Computed values

Ge<sub>2</sub>Si (P3m1), uniaxial strain ∥ [11-20]: +1% by Tersoff (force field) → E<sub>strained</sub> − E<sub>unstrained</sub> 0.976 meV/atom, uniaxial stress (tension positive) 1.435 GPa
Cd2Sn2S2TeSe (Pmm2) by LAK → theoretical E<sub>g</sub> 0.0 eV
C<sub>5</sub>Si<sub>3</sub>Ti<sub>2</sub> (P3m1) by SevenNet-0 (machine-learned potential) → volume per atom 11 A^3/atom
Cd<sub>5</sub>S<sub>6</sub>Zn (R3), under biaxial strain of -3% in the (0001) plane by PBE0@PBE → theoretical E<sub>g</sub> 2.9 eV
TiO<sub>2</sub> (titanium dioxide) (Fd-3m), under biaxial strain of +2.4% in the (001) plane by MACE-MPA-0 (machine-learned potential) → volume per atom 25 A^3/atom; vs measured: unstrained TiO2 (P42/mnm): volume = 10.40 Å³/atom (diffraction)
C<sub>12</sub>CdNa (P6/mmm) by PET-OMAD-S (machine-learned potential) → volume per atom 13 A^3/atom
Ge<sub>5</sub>Si<sub>4</sub>Ta (I-4m2) by SevenNet-0 (machine-learned potential) (remark: without LO-TO splitting) → highest-frequency Γ mode without LO–TO splitting 341 cm⁻¹
Cd<sub>2</sub>MnS<sub>2</sub>Se (P3m1), at the lattice parameters of Cd<sub>2</sub>ZnS<sub>2</sub>Se by LDA → total magnetic moment per atom 0.8 μB per atom
InN (indium nitride) (P6<sub>3</sub>/mmc) by LAK (remark: doubtful: it includes the strain energy of another functional's geometry) → ΔE relative to the WZ phase 410.1 meV/atom
AsBeCu (P6<sub>3</sub>/mmc) by PET-MAD-S 1.6 (machine-learned potential) → ΔH<sub>f</sub> 0.2 eV atom⁻¹
Mo<sub>2</sub>NbS<sub>5</sub>Se<sub>3</sub>W, sheet, in-plane ε<sub>xx</sub> = ε<sub>yy</sub> = +2% by GFN1-xTB (tight binding) → density of states within about 0.2 eV of the Fermi energy 0.575 states/eV per atom, E<sub>strained</sub> − E<sub>unstrained</sub> 6.986 meV/atom, avg. in-plane σ<sub>2D</sub> (tension > 0) 1.803 N/m
AsSbSe<sub>2</sub>Te, sheet by PBE → average nearest-neighbor distance ⟨d<sub>NN</sub>⟩ 2.794 Å, height difference Δz between the highest and lowest atoms 6.966 Å, lattice constant a 4.013 Å, mean As-site bond distance (CN = 3) 2.685 Å